First-principles data

A Ta substitutional on Nb (TaNb) in ferroelectric LiNbO3 (1-in-8 replacement) was studied in DFT (PBEsol), where its lattice parameter a equals 5.134 Å, its c-axis length equals 13.81 Å, its average distance from the dopant site to its 6 nearest neighbors equals 1.995 Å and its ΔV_atom/V_atom equals 0.017 %.
KPt2S3 (R-3m, #166) was studied in DFT (r2SCAN), where its lattice parameter a equals 7.089 Å and its c-axis length equals 19.19 Å. As measured, it has a = 7.01, c = 19.14 Å (diffraction).
orthorhombic SrCuO2 was studied in DFT (PBEsol), where its lattice parameter a equals 3.576 Å, its unit-cell parameter b equals 16.03 Å and its c-axis length equals 3.913 Å. In experiments on it, a = 3.577, b = 16.342, c = 3.918 Å (orthorhombic zigzag-chain, single crystal, Cmcm setting, on the paper's own axes).
An Al substitutional on Ge (AlGe) (next to 4 Ge) in ordered Ge0.75Si0.25 (R3m, #160) (1-in-48 replacement) was studied in DFT (PBE), where its lattice parameter a equals 4.013 Å, its c-axis length equals 19.68 Å, its average distance from the dopant site to its 4 nearest neighbors equals 2.466 Å and its ΔV_atom/V_atom equals 0.089 %.
Within DFT (PBEsol), a Ga substitutional on Hg (GaHg) (site 2 of 3) in Cd3Hg3S5Se (P3m1, #156) (1-in-9 replacement) is found to have a lattice parameter a of 4.180 Å, a c-axis length of 20.29 Å, an average distance from the dopant site to its 4 nearest neighbors of 2.330 Å and a ΔV_atom/V_atom of -0.647 %.
Within DFT (PBE), a Sb substitutional on Si (SbSi) (site 3 of 4) in GeSi2N4 (Pm, #6) (dopant: Sb, 25%) is found to have a lattice parameter a of 8.465 Å, a unit-cell parameter b of 3.057 Å, a c-axis length of 7.848 Å, an average distance from the dopant site to its 4 nearest neighbors of 2.087 Å and a ΔV_atom/V_atom of 7.979 %.
Within DFT (PBEsol), Fe substituting for V in VCr2O6 (P42/mnm) (1 in 4) is found to have a lattice parameter a of 4.434 Å, a c-axis length of 8.562 Å, an average distance from the dopant site to its 6 nearest neighbors of 1.897 Å and a ΔV_atom/V_atom of -1.037 %.
Within DFT (PBE), NbSiC2 (P3m1, #156) is found to have a lattice parameter a of 3.219 Å, a c-axis length of 11.02 Å, a mass density of 4.870 g/cm3, a mean NN distance of 1.975 Å and a minimum nearest-neighbour distance of 1.919 Å.
Within DFT (PBE), a Bi substitutional on Ge (BiGe) (site 3 of 3) in ordered Ge1.5Si1.5N4 (Cc, #9) (1-in-6 replacement) is found to have a lattice parameter a of 8.198 Å, a unit-cell parameter b of 14.29 Å, a c-axis length of 5.867 Å, an average distance from the dopant site to its 4 nearest neighbors of 2.159 Å and a ΔV_atom/V_atom of 4.713 %.
Within rev-vdW-DF2, a Zn-on-B substitution in GaBNSb (R3m, #160) (1/7 substitution) is found to have a lattice parameter a of 3.515 Å, a c-axis length of 17.77 Å, a mean distance between the dopant and the closest atom of 1.938 Å and a ΔV_atom/V_atom of 3.005 %.
Within r2SCAN+D3(BJ), a Bi substitutional on Te (BiTe) (site 2 of 4) in MoSTe (Pm, #6) (dopant: Bi, 12.5%) is found to have a lattice parameter a of 6.067 Å, a unit-cell parameter b of 3.295 Å, a c-axis length of 13.18 Å, an average distance from the dopant site to its 3 nearest neighbors of 2.854 Å and a ΔV_atom/V_atom of -0.322 %.
Within PBE+D3(BJ), a Br substitutional on S (BrS) in In4TeSe2S (P3m1, #156) (1-in-4 replacement) is found to have a lattice parameter a of 4.105 Å, a c-axis length of 16.82 Å, an average distance from the dopant site to its 3 nearest neighbors of 2.855 Å and a ΔV_atom/V_atom of 1.350 %.
KNaTa2O6 (P4/mmm, #123) was studied in DFT (PBEsol), where its lattice parameter a equals 3.965 Å and its c-axis length equals 7.928 Å.
A Mg substitutional on Zn (MgZn) (next to 5 Pt and 1 Zn) in Pt3Zn3Ge2 (Pm, #6) (dopant: Mg, 8.33%) was studied in DFT (PBEsol), where its lattice parameter a equals 5.434 Å, its unit-cell parameter b equals 4.023 Å, its c-axis length equals 5.718 Å, its average distance from the dopant site to its 6 nearest neighbors equals 2.693 Å and its ΔV_atom/V_atom equals 0.153 %.
FeCoB2 (Pmn2_1, #31) was studied in DFT (PBE), where its lattice parameter a equals 2.988 Å, its unit-cell parameter b equals 5.308 Å, its c-axis length equals 3.957 Å, its mass density equals 7.216 g/cm3, its mean NN distance equals 1.957 Å and its minimum nearest-neighbour distance equals 1.808 Å.
Within DFT (PBEsol), Na4PBr (R-3m, #166) is found to have a lattice parameter a of 4.893 Å and a c-axis length of 24.51 Å.
Ga substituting for Sn in SnPbSeTe (R3m) (1 in 7) was studied in rVV10, where its lattice parameter a equals 4.474 Å, its c-axis length equals 22.02 Å, its average distance from the dopant site to its 6 nearest neighbors equals 3.141 Å and its ΔV_atom/V_atom equals -2.547 %.
Within DFT (PBE), Re substituting for Mo in Mo (Im-3m) (12.5% Re) is found to have a lattice parameter a of 3.155 Å, an average distance from the dopant site to its 8 nearest neighbors of 2.733 Å and a ΔV_atom/V_atom of -0.692 %.
Within DFT (r2SCAN), a N substitutional on C (NC) in tetragonal LaC2 (1-in-16 replacement) is found to have a lattice parameter a of 3.939 Å, a c-axis length of 6.542 Å, a mean distance between the dopant and the closest atom of 1.275 Å and a ΔV_atom/V_atom of -1.037 %.
Within DFT (PBE), N substituting for O in TeO3 (R-3c) (1 in 24) is found to have a lattice parameter a of 5.056 Å, a c-axis length of 13.27 Å, an average distance from the dopant site to its 2 nearest neighbors of 2.053 Å and a ΔV_atom/V_atom of 0.624 %.
Al2AsBi (R3m, #160) was studied in DFT (PBE), where its lattice parameter a equals 4.293 Å, its c-axis length equals 21.14 Å, its mass density equals 4.989 g/cm3, its mean NN distance equals 2.566 Å and its minimum nearest-neighbour distance equals 2.492 Å.
ordered Sn0.125Si0.875C (Cm, #8) was studied in DFT (PBE), where its lattice parameter a equals 21.43 Å, its unit-cell parameter b equals 3.159 Å, its c-axis length equals 5.479 Å and its interaxial angle β in the conventional cell equals 104.8 °.
NbBSi2 (R3m) was studied in DFT (PBEsol), where its lattice parameter a equals 3.119 Å, its c-axis length equals 19.41 Å, its mass density equals 4.870 g/cm3, its mean NN distance equals 2.288 Å and its minimum nearest-neighbour distance equals 2.110 Å.
AgCu2AuSn2 (I4mm, #107) was studied in DFT (PBE), where its lattice parameter a equals 4.205 Å, its c-axis length equals 12.82 Å, its mass density equals 9.804 g/cm3, its mean NN distance equals 2.727 Å and its minimum nearest-neighbour distance equals 2.685 Å.
A Bi substitutional on Te (BiTe) in CdTe (P3m1, #156) (1-in-18 replacement) was studied in DFT (PBEsol), where its lattice parameter a equals 4.576 Å, its c-axis length equals 7.571 Å, its average distance from the dopant site to its 4 nearest neighbors equals 2.824 Å and its ΔV_atom/V_atom equals 0.269 %.
Within DFT (PBE), a (11-20)-cut slab of ordered Hf0.5Zr0.5 (thickness t ≈ 10 Å) is found to have a lattice parameter a of 5.124 Å, a unit-cell parameter b of 5.573 Å, a mean NN distance of 3.044 Å and a distance between the outermost atomic planes of 7.788 Å.
Hf3Nb5N8 (Amm2, #38) was studied in DFT (r2SCAN), where its lattice parameter a equals 4.435 Å, its unit-cell parameter b equals 6.333 Å, its c-axis length equals 12.64 Å, its mass density equals 10.40 g/cm3, its mean NN distance equals 2.182 Å and its average distance between N and its 6 nearest neighbours equals 2.236 Å.
Within DFT (PBE), As substituting for Te (site 4 of 6) in a sheet of Bi3SbTe6 (1 in 12) is found to have a lattice parameter a of 4.363 Å, a unit-cell parameter b of 7.551 Å, a distance between the outermost atomic planes of 7.557 Å, an average distance from the dopant site to its 6 nearest neighbors of 3.116 Å and a per-atom area change ΔA/A_0 of -1.307 %.
ZrWC2 (P-6m2) was studied in DFT (PBEsol), where its lattice parameter a equals 3.034 Å, its c-axis length equals 5.781 Å, its mass density equals 10.77 g/cm3, its mean NN distance equals 2.231 Å and its minimum nearest-neighbour distance equals 2.188 Å.
Within DFT (PBE), ZrNbCN (P4/mmm) is found to have a lattice parameter a of 3.237 Å and a c-axis length of 4.507 Å.
Within DFT-LDA, ordered Hf0.25Ti0.75O2 (P2/m, #10) is found to have a lattice parameter a of 4.601 Å, a unit-cell parameter b of 3.000 Å, a c-axis length of 9.213 Å and an interaxial angle β in the conventional cell of 90.11 °.
Within DFT (r2SCAN), an Ag substitutional on Pd (AgPd) (site 2 of 3) in Y3Pd4 (R-3, #148) (1-in-16 replacement) is found to have a lattice parameter a of 13.25 Å, a c-axis length of 5.737 Å, an average distance from the dopant site to its 8 nearest neighbors of 3.010 Å and a ΔV_atom/V_atom of 0.634 %.